We ran SevenNet-l3i5 (machine-learned potential) on Mg2HfO4 [#12] and found that its volume is 13.1 Å³ per atom.
We ran RS-DDH on MoTe2 [P-6m2] (+2% biaxial strain in the (0001) plane) and found that its calculated smallest direct gap is 1.240 eV. Experiment gives unstrained MoTe2 (P63/mmc) a smallest direct gap of 1.06 eV (spectroscopic ellipsometry).
We ran PET-OMat-S (machine-learned potential) on Co2Al3 [I4/mmm] and found that its elastic constant C44 is 122.5 GPa, its Poisson's ratio (Hill average) is 0.297, its longitudinal speed of sound in a polycrystal is 6.649 km/s, its transverse speed of sound in a polycrystal is 3.571 km/s and its elastic Debye temperature is 512.6 K.
When wurtzite cadmium selenide [#186] (-1.5% biaxial strain in the (11-20) plane) is calculated with PET-OMat-S (machine-learned potential), the energy relative to the unstrained cell is 2.846 meV/atom and the mean in-plane stress, positive in tension is -1.004 GPa.